Calculated properties

crystal; symmetry; case; method; result; measured
K2UO4; I4/mmm; -; DFT-r2SCAN; "crystal density 5.078 g cm⁻³; average nearest-neighbor distance ⟨dNN⟩ 2.212 Å; a 4.340 Å; lattice parameter c 13.20 Å; ⟨d⟩ from the K site to its 9 NNs 2.971 Å"; a = 4.332, c = 13.188 Å (powder, 295 K, X-ray diffraction)
MoMnNi6; P-6m2; -; DFT-r2SCAN; "crystal density 9.190 g cm⁻³; average nearest-neighbor distance ⟨dNN⟩ 2.484 Å; a 5.050 Å; lattice parameter c 4.116 Å; ⟨d⟩ from the Ni site to its 12 NNs 2.520 Å"; -
Na₂MgI₄; Cmmm; -; DFT-PBEsol; "crystal density 3.845 g cm⁻³; average nearest-neighbor distance ⟨dNN⟩ 3.002 Å; a 9.198 Å; cell parameter along the b axis 12.63 Å; lattice parameter c 4.297 Å; ⟨d⟩ from the Na site to its 6 NNs 3.160 Å"; -
GaAl₄P₄Bi; R3m; -; DFT-r2SCAN; "crystal density 3.790 g cm⁻³; average nearest-neighbor distance ⟨dNN⟩ 2.396 Å; a 3.972 Å; lattice parameter c 49.11 Å; ⟨d⟩ from the Bi site to its 4 NNs 2.634 Å"; -
Ag₈CuBi₃; P3m1; -; DFT-r2SCAN; "crystal density 10.19 g cm⁻³; average nearest-neighbor distance ⟨dNN⟩ 2.860 Å; a 3.201 Å; lattice parameter c 28.53 Å; average distance from the Bi site to its first coordination shell 3.184 Å"; -
ZrScTi₂Ni₈In₄; I4/mmm; -; DFT-r2SCAN; "crystal density 8.221 g cm⁻³; average nearest-neighbor distance ⟨dNN⟩ 2.639 Å; a 6.153 Å; lattice parameter c 12.39 Å; average distance from the In site to its first coordination shell 2.784 Å"; -
Sr₂WInO₆; Fm3̄m; -; DFT-r2SCAN; "crystal density 6.993 g cm⁻³; average nearest-neighbor distance ⟨dNN⟩ 2.160 Å; a 8.150 Å; ⟨d⟩ from the Sr site to its 12 NNs 2.882 Å"; -
Cu₃AsTe₄; Pm; -; DFT-r2SCAN; "crystal density 6.034 g cm⁻³; average nearest-neighbor distance ⟨dNN⟩ 2.556 Å; a 6.970 Å; cell parameter along the b axis 4.230 Å; lattice parameter c 7.242 Å; conventional-cell β 90.09 °"; -
GeC₂As₄; Pn3̄m; -; DFT-r2SCAN; "crystal density 1.269 g cm⁻³; average nearest-neighbor distance ⟨dNN⟩ 1.870 Å; a 10.12 Å; average distance from the As site to its first coordination shell 1.742 Å"; -
PtZrSnSe₆; P312; -; r²SCAN+rVV10; "crystal density 6.348 g cm⁻³; average nearest-neighbor distance ⟨dNN⟩ 2.577 Å; a 6.489 Å; lattice parameter c 6.305 Å; ⟨d⟩ from the Pt site to its 6 NNs 2.539 Å"; -
AgCd₂AlSe₄; P1; P1 order with 50% unlike pairs; DFT-HSE06; "crystal density 5.207 g cm⁻³; average nearest-neighbor distance ⟨dNN⟩ 2.494 Å; a 7.940 Å; cell parameter along the b axis 8.269 Å; lattice parameter c 8.499 Å"; -
PbMg₇S₆Se₂; P3m1; -; DFT-HSE06; "crystal density 3.038 g cm⁻³; average nearest-neighbor distance ⟨dNN⟩ 2.494 Å; a 4.092 Å; lattice parameter c 27.42 Å; ⟨d⟩ from the Pb site to its 4 NNs 2.827 Å"; -